Formula, Symmetry, Case, Method, Volume [Å³/atom], observed
Hf3ZrSe5Te3, Pm, -, PBE+D3(BJ), 26.0, -
IrWNb₂O₈, "Cmm2, orthorhombic", -, PET-OMat-S (machine-learned potential), 12.0, -
Nb2Co3Ag, R-3m, -0.5% uniaxial strain along [1-100], GGA-PBE, 14.2, -
θ-Al₂O₃, "C2/m, monoclinic", -2.4% uniaxial strain along [001], GGA-PBEsol, 9.3, unstrained Al2O3 (C2/m): volume 9.37 Å³/atom (diffraction)